{"formula": "Si", "case": "at p = 3 GPa", "xc": "Tersoff (force field)", "cell volume per atom [Å3/atom]": 19.5, "expt.": "Si (Fd-3m) at ambient pressure: volume = 20.02 Å³/atom (diffraction)"}
{"formula": "antifluorite Mg₂Pb", "xc": "revPBE+D3(BJ)", "cell volume per atom [Å3/atom]": 25.6, "expt.": "volume = 26.38 Å³/atom (293 K, diffraction)"}
{"formula": "CoW2Ge3Si3", "sg": "I4mm", "xc": "PBEsol", "cell volume per atom [Å3/atom]": 13.6}
{"formula": "Pb2LaNbO6", "sg": "Pmm2", "xc": "PBEsol", "cell volume per atom [Å3/atom]": 17.2}